{"compound": "Mn5Si3-type Zr5Si3", "method": "rev-vdW-DF2", "formation energy [eV per atom]": -0.82, "expt.": "formation enthalpy = -614.2 kJ/mol (hexagonal)"}
{"compound": "B82-Zr2Al", "space_group": "#194", "method": "r2SCAN+rVV10//rev-vdW-DF2", "formation energy [eV per atom]": -0.41}
{"compound": "Ti3Al", "space_group": "P63/mmc", "method": "optB88-vdW//rev-vdW-DF2", "formation energy [eV per atom]": -0.28, "expt.": "formation enthalpy = -100 kJ/mol"}
{"compound": "HfN", "space_group": "Fm-3m", "method": "PBEsol on rescaled r2SCAN geometries", "formation energy [eV per atom]": -1.90, "expt.": "formation enthalpy = -88.2 kcal/mol, or -1.91 eV/atom (B1, 298 K)"}